Simulation summary

Cu4Te5Se (space group Pmmn), (201) surface / r2SCAN / E$_{vac}$ − E$_{F}$ 5.11 eV
ZnAl$_{3}$GeN$_{5}$ (space group P1), ion: Cu, by: interstitial, directions: 1 / a search for hops corrected in HSE06 (with a learned potential, which alone relaxed some or all structures) / E$_{m}$ (Cu_i, lowest-barrier path, HSE06) 1.82 eV
TlAlAs$_{2}$ (space group P$\bar{4}$m2) / HSE06 / calculated smallest valence-to-conduction band separation at the same k-point 0.47 eV
Ba$_{3}$Ca$_{3}$IrGa$_{2}$ (space group P$\bar{6}$2m) / r2SCAN / volume per atom 33.2 A^3/atom
MnNiSi (space group F-43m) / r2SCAN / net magnetization 1.05 μ_B/atom; vs experiment: MnNiSi (Pnma): net moment = 0.873 μB/atom
Zn$_{5}$SbO$_{7}$F (space group Pmn2$_{1}$) / HSE06 / ΔE$_{f}$ -1.62 eV/atom
(001) Ta$_{2}$RuAu surface (space group Pmma) / r2SCAN (remark: on (001), O next to Ta, H to Au and Ta) / H$_{2}$O dissociation barrier relative to the adsorbed molecule at the r2SCAN level 0.69 eV / r2SCAN H$_{2}$O(g) dissociative chemisorption barrier 0.01 eV / E$_{ads}$(dissociated H$_{2}$O, adjacent fragments, r2SCAN) -1.35 eV / transition-state (TS) energy for H$_{2}$O splitting at the r2SCAN level 0.01 eV
Mg$_{3}$In$_{28}$CrN$_{32}$ (space group P3m1) / r2SCANh / density ρ 6.54 g/cm^3 / energy relative to competing phases 29 meV/atom
MgZnBe$_{2}$Te$_{4}$ (space group I$\bar{4}$) / HSE06 / calculated smallest valence-to-conduction band separation at the same k-point 2.85 eV
Cs$_{3}$LiAgCuTeS$_{2}$ (space group P2$_{1}$/m) / HSE06+D3 / net magnetization 0.00 μ_B/atom
Ta3In2C2 (space group P63/mmc), (0001) surface / r2SCAN / E$_{vac}$ − E$_{F}$ 4.06 eV
GaB$_{2}$N$_{3}$ (space group Cmc2$_{1}$) / HSE06 / calculated E$_{g}$ 6.56 eV
LuBiO$_{4}$ (space group P4/nbm) / HSE06+D3 / ΔE$_{f}$ -2.08 eV/atom
CuTe (space group P3m1) / r2SCAN+D4 / density ρ 6.78 g/cm^3 / energy relative to competing phases 57 meV/atom / DOS(E$_{F}$) 0.68 per eV per atom; vs experiment: CuTe (orthorhombic, Pmmn): density = 7.09 g/cm³ (298 K)
BaRu$_{2}$Sb$_{2}$ (space group I4/mmm) / r2SCAN+rVV10 / ΔE$_{f}$ -0.52 eV/atom
(3$\bar{2}$$\bar{1}$8) TlCuZn$_{12}$S$_{14}$ surface (space group R3) / r2SCAN / γ$_{surf}$ 0.54 J m⁻²
(0001) epsilon-NiIn surface / RPBE / H adsorption energy (RPBE) -0.68 eV
(201) UHf$_{3}$C$_{4}$ surface (space group Cmmm) / r2SCAN / γ$_{surf}$ 1.58 J m⁻²
Li$_{2}$SrAl$_{2}$O$_{2}$N$_{2}$ (space group P4$_{2}$/m) / r2SCAN+rVV10 / shear modulus 79 GPa / Young's modulus E 194 GPa
Tl2YSb4O12Cl (space group R-3) / r2SCAN+rVV10 / density ρ 6.34 g/cm^3 / energy relative to competing phases 8 meV/atom / E$_{coh}$ 4.60 eV/atom
orthorhombic lithium gallium sulfide / r2SCAN / DOS effective mass of electrons m$_{de}$ 0.43 m_e / hole density-of-states effective mass 1.41 m_e / smallest vertical gap to the next band up among states near the conduction band edge 0.38 eV / minimum directional electron effective mass 0.37 m_e / m*$_{e}$ along the heaviest axis 0.57 m_e / energy separation between the CBM and the opposite-spin conduction band edge 0.00 eV
CaBe$_{2}$As$_{2}$ (space group P$\bar{3}$m1) / r2SCAN+rVV10 / volume per atom 17.5 A^3/atom
UPt3 (space group P63/mmc) / PBEsol (remark: the magnetic order is undecided) / net magnetization 0.32 μ_B/atom
RbKNaTlF$_{6}$ (space group P$\bar{1}$) / r2SCAN / volume per atom 17.9 A^3/atom